{"compound": "LuGaO3", "space_group": "R3c", "method": "GGA-PBE", "mean atomic volume [Å³ per atom]": 11.7}
{"compound": "FeTi2S4", "space_group": "C2/m", "method": "GGA-PBEsol", "mean atomic volume [Å³ per atom]": 14.7}
{"compound": "InSbSe3", "space_group": "R3m", "method": "PET-MAD-S 1.6+D3(BJ) (machine-learned potential)", "mean atomic volume [Å³ per atom]": 25.8}
{"compound": "MnFe2Ni3", "space_group": "P2/m", "method": "MEAM (force field)", "mean atomic volume [Å³ per atom]": 11.6}
{"compound": "InAlPAs", "space_group": "Pmm2", "method": "r²SCAN", "mean atomic volume [Å³ per atom]": 24.2}
{"compound": "SnSi2O6", "space_group": "C2", "method": "MACE-MPA-0 (machine-learned potential)", "mean atomic volume [Å³ per atom]": 14.9}
{"compound": "Ni3Sb4", "space_group": "C2/m", "method": "GGA-PBEsol", "mean atomic volume [Å³ per atom]": 18.2}
{"compound": "rock-salt LiCl", "space_group": "Fm-3m", "method": "MACE-MPA-0 (machine-learned potential)", "mean atomic volume [Å³ per atom]": 17.4, "measured": "volume = 17.00 Å³/atom (diffraction)"}
{"compound": "SiGe7", "space_group": "P-43m", "method": "PET-OMAD-S (machine-learned potential)", "mean atomic volume [Å³ per atom]": 22.4}
{"compound": "MoAlB MAB phase", "space_group": "Cmcm", "method": "GGA-PBEsol", "mean atomic volume [Å³ per atom]": 11.5, "measured": "volume = 11.61 Å³/atom (diffraction)"}
{"compound": "Ta3Nb2C5", "space_group": "Immm", "method": "GGA-PBEsol", "mean atomic volume [Å³ per atom]": 11.0}
{"compound": "Cs2MgCdBr6", "space_group": "P-3m1", "method": "GGA-PBEsol", "mean atomic volume [Å³ per atom]": 32.8}
{"compound": "NbWSe3S", "space_group": "Cm", "method": "GFN1-xTB (tight binding)", "mean atomic volume [Å³ per atom]": 17.4}
{"compound": "PtF4", "space_group": "Fdd2", "method": "SevenNet-l3i5+D3(BJ) (machine-learned potential)", "mean atomic volume [Å³ per atom]": 13.1, "measured": "volume = 12.71 Å³/atom (293 K, diffraction)"}
{"compound": "GaAl4As3Sb2", "space_group": "R3m", "method": "GGA-PBEsol", "mean atomic volume [Å³ per atom]": 25.4}
{"compound": "B2 CoGa", "space_group": "Pm-3m", "method": "r²SCAN", "mean atomic volume [Å³ per atom]": 11.5, "measured": "volume = 11.98 Å³/atom (diffraction)"}
{"compound": "Ba2Cl3F", "space_group": "Pmc21", "method": "PBE+D3(BJ)", "mean atomic volume [Å³ per atom]": 26.8}
{"compound": "SiGeO4", "space_group": "P1", "method": "GGA-PBEsol", "remark": "doubtful", "mean atomic volume [Å³ per atom]": 18.0}
{"compound": "MoReS4", "space_group": "Pm", "method": "PBE+D3(BJ)", "mean atomic volume [Å³ per atom]": 17.0}
{"compound": "Ti2Ni2GeSi", "space_group": "P21/m", "method": "GGA-PBEsol", "mean atomic volume [Å³ per atom]": 13.2}
{"compound": "Pt2Ni2Cd3Sn3", "space_group": "Pm", "method": "GGA-PBE", "mean atomic volume [Å³ per atom]": 19.5}
{"compound": "ScGe2InTe5", "space_group": "P3m1", "method": "rVV10", "mean atomic volume [Å³ per atom]": 30.3}
{"compound": "BiSb3Se2S4", "space_group": "Cm", "method": "PBE+D3(BJ)", "mean atomic volume [Å³ per atom]": 24.9}
{"compound": "ZrTaB2", "space_group": "R-3m", "method": "GGA-PBE", "mean atomic volume [Å³ per atom]": 13.3}
{"compound": "α-SnS", "space_group": "Pnma", "method": "PET-OMAD-S (machine-learned potential)", "mean atomic volume [Å³ per atom]": 23.2, "measured": "volume = 24.31 Å³/atom (diffraction)"}
{"compound": "In2AlGaS6", "space_group": "P1", "method": "PET-OMAD-S (machine-learned potential)", "mean atomic volume [Å³ per atom]": 23.8}
{"compound": "CaBe2AsP", "space_group": "C2/m", "method": "GGA-PBE", "mean atomic volume [Å³ per atom]": 16.9}
{"compound": "Heusler Ru2FeSi", "method": "GGA-PBEsol", "mean atomic volume [Å³ per atom]": 12.6}
{"compound": "Hg2STe", "space_group": "R3m", "method": "SevenNet-0 (machine-learned potential)", "mean atomic volume [Å³ per atom]": 32.0}
{"compound": "MgLuYAl", "space_group": "F-43m", "method": "PET-OMat-S (machine-learned potential)", "mean atomic volume [Å³ per atom]": 24.1}
{"compound": "Cd3S2Se", "space_group": "Cm", "method": "Stillinger-Weber (force field)", "mean atomic volume [Å³ per atom]": 25.8}
{"compound": "vacancy-ordered double perovskite Cs2SnCl6", "space_group": "Fm-3m", "method": "GGA-PBE", "mean atomic volume [Å³ per atom]": 34.9, "measured": "volume = 30.78 Å³/atom (diffraction)"}